{"formula": "MgGeO3 ilmenite", "case": "+1.5% biaxial strain in the (10-10) plane", "xc": "MACE-MPA-0+D3(BJ) (machine-learned potential)", "remark": "without LO-TO splitting", "highest phonon wavenumber at q = 0 (without LO–TO splitting) [1/cm]": 665, "measured": "unstrained MgGeO3 (R-3): highest zone-centre phonon = 722 cm⁻¹ (powder, Raman and infrared spectroscopy)"}